Simulation summary

| Formula | Symmetry | System | lab value | Theory | Remark | Result |
|---|---|---|---|---|---|---|
| TaRuCoAl | F-43m | - | - | HSE06 | - | DOS near E_F (about ±0.4 eV) 0.239 states/eV per atom; spin polarisation of the electronic states near the Fermi level 99.56 %; maximum spin magnetic moment on a single atom 1.472 Bohr magnetons |
| CoPt2Al2 | Imm2 | - | - | v2-sregTM | - | DOS near E_F (about ±0.4 eV) 0.679 states/eV per atom |
| B19 TiAu | - | - | ordered moment = 0.15 μB (orthorhombic Pmma, for Ti, neutron diffraction) | HSE06 | - | DOS near E_F (about ±0.4 eV) 0.531 states/eV per atom; spin polarisation of the electronic states near the Fermi level -5.17 %; maximum spin magnetic moment on a single atom 1.126 Bohr magnetons |
| ZrSe | Cmcm | - | - | r2SCAN | - | DOS near E_F (about ±0.4 eV) 0.378 states/eV per atom |
| BaSb2 | P21/m | - | - | r2SCAN | - | DOS near E_F (about ±0.4 eV) 0.185 states/eV per atom |
| V2RuPt | Pmmm | 1 + 1 superlattice | - | LDA | - | DOS near E_F (about ±0.4 eV) 1.140 states/eV per atom |
| Ta2SiGe3 | Amm2 | - | - | BEEF-vdW | - | DOS near E_F (about ±0.4 eV) 0.284 states/eV per atom |
| MgZnPd6Cu4 | P-3m1 | 2 + 2 superlattice | - | r2SCAN | - | DOS near E_F (about ±0.4 eV) 0.236 states/eV per atom |
| Nb2Ta2Co6AgIr | R3m | 2 + 2 superlattice | - | r²SCAN+rVV10 | - | DOS near E_F (about ±0.4 eV) 0.896 states/eV per atom; spin polarisation of the electronic states near the Fermi level -7.87 %; maximum spin magnetic moment on a single atom 1.810 Bohr magnetons |
| MnCo2Sn | Fm-3m | - | ordered moment = 3.6 μB (L2_1, for Mn) | HSE12s | - | DOS near E_F (about ±0.4 eV) 0.502 states/eV per atom; spin polarisation of the electronic states near the Fermi level -59.90 %; maximum spin magnetic moment on a single atom 4.041 Bohr magnetons |
| Ti3Ge | Cmcm | - | - | PBEsol | - | DOS near E_F (about ±0.4 eV) 0.982 states/eV per atom |
| Mg4Y6AlZn | P2/m | 1 + 1 superlattice | - | LDA | - | DOS near E_F (about ±0.4 eV) 0.956 states/eV per atom |
| CrCo2Ru | I-4m2 | - | - | PBEsol | - | DOS near E_F (about ±0.4 eV) 1.379 states/eV per atom |
| FePtAuCu | I-4m2 | - | - | LDA | - | DOS near E_F (about ±0.4 eV) 0.808 states/eV per atom; spin polarisation of the electronic states near the Fermi level -70.64 %; maximum spin magnetic moment on a single atom 3.030 Bohr magnetons |
| BaAu2Ga2 | P4/nmm | - | - | HSE06 | - | DOS near E_F (about ±0.4 eV) 0.456 states/eV per atom |
| CaNiSnGe2 | I4mm | - | - | r2SCAN | - | DOS near E_F (about ±0.4 eV) 0.333 states/eV per atom |
| HfLi2Ag2Hg | Cm | - | - | r²SCAN+SOC | - | DOS near E_F (about ±0.4 eV) 0.428 states/eV per atom |
| PdTeSe | P3m1 | 1 + 1 superlattice | - | mBEEF | - | DOS near E_F (about ±0.4 eV) 0.412 states/eV per atom |
| Rh2AlIn | Fm-3m | 1 + 1 superlattice | - | LDA | - | DOS near E_F (about ±0.4 eV) 0.452 states/eV per atom |
| MnFe2Ge | P4/mmm | - | - | TM | - | DOS near E_F (about ±0.4 eV) 0.649 states/eV per atom; spin polarisation of the electronic states near the Fermi level 1.26 %; maximum spin magnetic moment on a single atom 2.362 Bohr magnetons |
| V5Pd | P4/mmm | - | - | AM05 | - | DOS near E_F (about ±0.4 eV) 1.181 states/eV per atom |
| WRh2Ni | Amm2 | - | - | HSE06 | doubtful: the average over energy may be far from the value at the Fermi level itself, and can even change the other way | DOS near E_F (about ±0.4 eV) 0.420 states/eV per atom |
| ScTe (scandium monotelluride) | P6_3/mmc | - | - | r²SCAN+D3(BJ)-ATM | - | DOS near E_F (about ±0.4 eV) 0.639 states/eV per atom |
| AgInSeS | Pm | 1 + 1 superlattice | - | AM05 | - | DOS near E_F (about ±0.4 eV) 0.180 states/eV per atom |